Calculated properties

Q: What does DFT-LDA give for GaAl2P3 in I-4m2, No. 119?
A: The calculated bandgap energy is 1.44 eV.

Q: What does HSE06@PBE give for B3N2P in I-4m2, No. 119?
A: The calculated bandgap energy is 2.16 eV.

Q: What does GW (G0W0 from PBEsol) give for sphalerite (zinc sulfide)?
A: The calculated bandgap energy is 3.38 eV.
Experimentally, ZnS (F-43m) has a band gap of 3.54 eV (β, 300 K).

Q: What does DFT (PBEsol) give for wurtzite beryllium oxide in P6_3mc, No. 186?
A: The calculated bandgap energy is 7.52 eV.
In the lab, it shows a band gap of 10.6 eV (wurtzite).

Task: estimate the GW (G0W0 from PBE) result for BN (boron nitride) in P6_3/mmc, No. 194.
Answer: calculated bandgap energy 2.00 eV
Experiment gives BN (hexagonal, P63/mmc) a band gap of 6.4 eV (approximate).

Q: What does DFT (PBEsol) give for ScAlN2 in P4/nmm, No. 129 (+2.4% biaxial strain in the (001) plane, other dimensions held)?
A: The calculated bandgap energy is 0.22 eV.

Task: estimate the WC result for K2AuP in Cmcm (on the lattice of K2AgP).
Answer: calculated bandgap energy 0.90 eV

Q: What does RPBE give for ScGaN2 in P3m1, No. 156 (+1.5% biaxial strain in the (0001) plane)?
A: The calculated bandgap energy is 1.77 eV.

Task: estimate the DFT (r2SCAN) result for Sc2GaN3 in Immm.
Answer: calculated bandgap energy 1.26 eV

Q: What does LAK give for Ti (titanium) in Fm-3m, No. 225?
A: The calculated bandgap energy is 0.00 eV.
In the lab, Ti (hexagonal) shows a band gap of 0 eV (a metal, no gap).

Q: What does TASK give for Zn2STe in P-4m2 (+1.2% biaxial strain in the (001) plane)?
A: The calculated bandgap energy is 2.30 eV.
In experiments on unstrained ZnS0.5Te0.5 (alloy), the band gap is 2.36 eV.

Q: What does DFT-LDA give for 4H-gold in P6_3/mmc, No. 194?
A: The calculated bandgap energy is 0.00 eV.
As measured, Au (Fm-3m) has a band gap of 0 eV (a metal, no gap).